Simulation summary

DFT (PBE) gives K2YAuCl6 in Fm-3m a lattice constant a of 10.71 Å, a density of 3.119 g/cm³ and a mean distance to the nearest neighbour of 2.868 Å.

r2SCAN meta-GGA gives AgCo2AsO4 in Pmn21 a largest spin moment on one atom of 2.550 μB.

DFT (PBEsol) gives Li2MnN2 in P-3m1 (-1.5% uniaxial strain parallel to [1-100]) (remark: without LO-TO splitting) a top optical phonon of 683 cm-1.

When ZnSiO3 (C2/c) is measured, the volume is 11.05 Å³/atom (diffraction). rigid-ion Morse (force field) predicts that ZnSiO3 in Pnma has a volume of 8.6 Å³/atom.

DFT (PBEsol) predicts that Y2Re4SiGeC2 in Amm2 (biaxial ε∥ = +0.8%, (001) plane) has a density of states within about 0.2 eV of the Fermi level of 0.477 states/eV per atom, an energy relative to the unstrained cell of 1.973 meV/atom and a mean in-plane stress, positive in tension of 2.610 GPa.

DFT (PBEsol) predicts that La3Y3TaNbO14 in P1 (+1.6% biaxial strain in the (001) plane, other dimensions held) has a calculated smallest direct gap of 3.418 eV.

DFT-LDA gives Sr2AsH in P4/mmm (biaxial ε∥ = -2%, (001) plane) (remark: doubtful) a density of states within about 0.2 eV of the Fermi level of 0.026 states/eV per atom.

DFT-LDA predicts that body-centered cubic Ag has a density of states within about 0.2 eV of the Fermi level of 0.268 states/eV per atom, a mean Fermi velocity of 14.14 10⁵ m/s, an elastic constant C11 of 129.8 GPa, an elastic constant C12 of 137.5 GPa and an elastic constant C44 of 82.55 GPa.

PET-OMAD-S (machine-learned potential) predicts that TiNiSi2 in P4/mmm (-0.75% biaxial strain in the (110) plane) has an energy relative to the unstrained cell of 1.390 meV/atom and a mean in-plane stress, positive in tension of -2.416 GPa.

DFT (PBEsol) gives LiAlSn2O6 in R3 a volume of 10.6 Å³/atom.

When Ta2O5 (phase not stated) is measured, the formation enthalpy is -489 kcal/mol (298 K). DFT (PBEsol) gives Ta2O5 in Cmmm (input structure in space group P2/m) an energy of formation of -2.90 eV/atom.

DFT-LDA gives Ni4AuAgSn4 in Pm a density of states within about 0.2 eV of the Fermi level of 0.357 states/eV per atom.

DFT (PBEsol) gives CsSi in I41/acd (+2.25% biaxial strain in the (100) plane, other dimensions held) a calculated band gap of 1.11 eV.

PBE0@PBE gives HfPtS2Se2 in P3m1 (+2% uniaxial strain parallel to [1-100]) a calculated band gap of 1.79 eV.

optB86b-vdW predicts that PtV in P4/mmm (on the lattice of PtMn) has a density of states within about 0.4 eV of the Fermi level of 1.051 states/eV per atom.

DFT (PBEsol) predicts that Y2CH2 in I-4m2 has a mean electron mass of 1.59 m_e.

Experiment gives unstrained Tl2Ba2CuO6 (I4/mmm) a = 3.866, c = 23.239 Å (O6+delta) and a density of 8.06 g/cm³. DFT (PBEsol) gives Tl2Ba2CuO6 in I4/mmm (-1.5% uniaxial strain parallel to [001]) a lattice constant a of 3.851 Å, a lattice constant c of 23.12 Å, a density of 8.165 g/cm³, a mean distance to the nearest neighbour of 2.114 Å, a shortest distance from Cu to its first shell of neighbours of 1.926 Å and a longest distance from Cu to its first shell of neighbours of 1.926 Å.

DFT (PBE) gives Cu2ZnHfO4 in P-3m1 a density of 6.919 g/cm³, a mean distance to the nearest neighbour of 1.903 Å, a lattice constant a of 3.235 Å, a lattice constant c of 11.52 Å and a mean distance from the Zn site to its 6 nearest neighbours of 2.136 Å.

DFT (PBE) gives HfTi3O8 in C2/m (+1.5% uniaxial strain parallel to [010]) (remark: doubtful) a mean electron mass of 0.91 m_e.

r2SCAN meta-GGA gives LiCoF4 in P21/c (-3% uniaxial strain parallel to [100]) (remark: not the ground state) a net moment of 0.67 μB/atom.

PET-OMAD-S (machine-learned potential) predicts that SnAl2 in Immm (-1.6% biaxial strain in the (010) plane) has a volume of 19.7 Å³/atom.

DFT (PBEsol) predicts that RbPbI2Br in P4/mmm (under 3 GPa pressure) has a lowest optical phonon at the zone centre (negative if imaginary) of -31.03 cm⁻¹.

DFT (PBEsol) predicts that MnCoNi in P3m1 (remark: doubtful) has a density of 9.411 g/cm³, a mean distance to the nearest neighbour of 2.384 Å, a lattice constant a of 2.426 Å, a lattice constant c of 5.975 Å and a mean distance from the Co site to its 12 nearest neighbours of 2.424 Å.

MACE-MPA-0 (machine-learned potential) predicts that fcc NbH2 has a bulk modulus of 231 GPa.